When ReHfB2 in Amm2 is calculated with PBEsol, the ΔEf is -0.61 eV atom⁻¹.

When monoclinic arsenic triselenide (uniaxial strain ε = -2% along [001]) is calculated with MACE-MPA-0+D3(BJ) (machine-learned potential) (remark: doubtful: it relaxed to a cell whose proportions differ from the given one's by over 8%), the volume is 25.5 A^3/atom. Measurements on unstrained As2Se3 (P21/c) find a volume of 25.62 Å³/atom (diffraction).

When Sc2LiNaSe4 in I-4 is calculated with r2SCAN (remark: without LO-TO splitting), the maximum zone-center phonon frequency (no LO-TO splitting) is 291 cm-1.

We ran r2SCAN on Ag2Na2Cl3Br in P4/mmm and found that its ΔEf is -1.32 eV atom⁻¹.

When TaMo2Si3 in Amm2 is calculated with rev-vdW-DF2, the average DOS within approximately ±0.2 eV of the Fermi level is 0.525 states/eV per atom.

We ran SG4 on HgZnCd4Se6 in Cm (remark: doubtful: the gap is so narrow that the bands may be inverted) and found that its hole effective mass (harmonic mean over directions) is 0.075 m_e.

When alpha-nitrogen (N) is calculated with HSE06+D3 (remark: doubtful: two programs disagree under rVV10), the unit-cell edge length a is 5.546 Å, the shortest N–X distance (X in the first shell) is 1.102 Å and the longest N bond length in the first coordination shell is 1.102 Å. When N (Pa-3) is measured, a = 5.67 Å (cubic, molecular centres on fcc lattice, 20 K).

When Zn4AgHf in P4/mmm is calculated with HSE12, the average DOS within approximately ±0.2 eV of the Fermi level is 0.266 states/eV per atom.

When NaScBi2O6 in R3 (+3% biaxial strain in the (0001) plane) is calculated with PBEsol (remark: doubtful), the εs is 25.8.

When Zn4S2SeTe in I-4 is calculated with PBEsol, the εs is 10.3.

We ran HISS on dicobalt nitride (Co2N) in Pnnm (applied [010]–[100] shear of +1.8%) (remark: doubtful: it relaxed to a cell whose proportions differ from the given one's by over 8%) and found that its average DOS within approximately ±0.2 eV of the Fermi level is 0.377 states/eV per atom, its strain energy Es is 1.390 meV/atom and its shear stress component is 2.813 GPa.

We ran r2SCAN+D3(BJ)-ATM on LuCsSe2 in P63/mmc and found that its volume is 30.7 A^3/atom.

We ran LDA on GaScN2 in P2/m (under biaxial strain of -2.4% in the (100) plane) and found that its computed VBM–CBM gap is 1.19 eV.

We ran rVV10 on ZnKCl3 in Cmc21 and found that its ΔEf is -1.63 eV atom⁻¹.

We ran HSE06 on InGaBP3 in Cm and found that its computed VBM–CBM gap is 1.18 eV.

When Pb2SrSe3 in P-3m1 is calculated with HSE06, the computed minimum direct energy gap is 1.567 eV.

We ran vdW-DF2 on SrTlGaP2 in C2/m and found that its computed VBM–CBM gap is 0.00 eV.

When BaAg2AlS4 in I222 is calculated with r2SCAN, the ΔEf is -1.13 eV atom⁻¹.

We ran PET-OMat-S (machine-learned potential) on CGeSi4 in Cm and found that its lowest ω_opt(Γ) (< 0 if imaginary) is 124.6 cm-1.

When In2Sc2S in R-3m (uniaxial strain ε = -0.5% along [11-20]) is calculated with PET-MAD-S 1.6 (machine-learned potential), the lowest ω_opt(Γ) (< 0 if imaginary) is 45.64 cm-1.

We ran r2SCAN+SOC on SnGeSi6 in Pm (applied [100]–[001] shear of +1.5%) and found that its strain energy Es is 0.710 meV/atom and its shear stress component is 0.689 GPa.

We ran B3LYP on ZnMgO2 in P4/mmm ([110] axis strained by +3%, remaining dimensions unchanged) and found that its computed VBM–CBM gap is 3.58 eV. When ZnMgO2 (alloy, P63mc) is measured, the band gap is 4.5 eV (film).

When NiAs-type CrSe in P63/mmc is calculated with r2SCAN+SOC (remark: not the ground state), the average DOS within approximately ±0.2 eV of the Fermi level is 0.352 states/eV per atom, the largest local magnetic moment (spin contribution) is 3.892 μB and the largest magnitude of the atomic orbital moment μL is 0.004 μB. As measured, it has an ordered moment of 2.9 μB (powder, for Cr, in the basal plane, neutron diffraction).

When Sc4SSe5 in C2/m is calculated with r2SCAN, the avg. NN distance at the Sc site (6 neighbors) is 2.689 Å.

When TaLaMg2Se6 in R-3 is calculated with GAM, the hole effective mass (harmonic mean over directions) is 0.332 m_e, the Hill shear modulus is 23.82 GPa, the Young's modulus E in the Hill approximation is 60.76 GPa, the c11 is 69.86 GPa and the c12 is 27.44 GPa.

We ran PBEsol on RhNiMnSc in Pmmm and found that its average DOS within approximately ±0.4 eV of the Fermi level is 0.497 states/eV per atom, its degree of spin polarisation around EF is -18.88 %, its maximum zone-centre phonon frequency ω_max of the modelled cell is 296.9 cm-1, its largest local magnetic moment (spin contribution) is 3.640 μB and its ScMnRh2–ScMnNi2 mixing energy (P4/mmm endmembers as reference) is -7.115 meV/atom.

We ran r2SCAN+D3(BJ) on tetraarsenic triselenide (As4Se3) in R-3m and found that its volume is 22.7 A^3/atom.

We ran r2SCAN on TaCdN2 in I41/amd and found that its ΔEf is -0.24 eV atom⁻¹.

We ran PBEsol on VNbTaSi6 in P2 and found that its computed VBM–CBM gap is 0.00 eV.

We ran r2SCAN on ZrTiZnN in P2/m and found that its volume is 14.7 A^3/atom.

We ran r2SCAN on dysprosium aluminate (DyAlO3) in R-3c and found that its largest local magnetic moment (spin contribution) is 4.886 μB. When DyAlO3 (orthorhombic perovskite, Pnma) is measured, the ordered moment is 9.2 μB (for Dy).

We ran LDA on SnCdAgCuS4 in I-4 (remark: doubtful: it includes the strain energy of another functional's geometry) and found that its ΔEf is -0.44 eV atom⁻¹.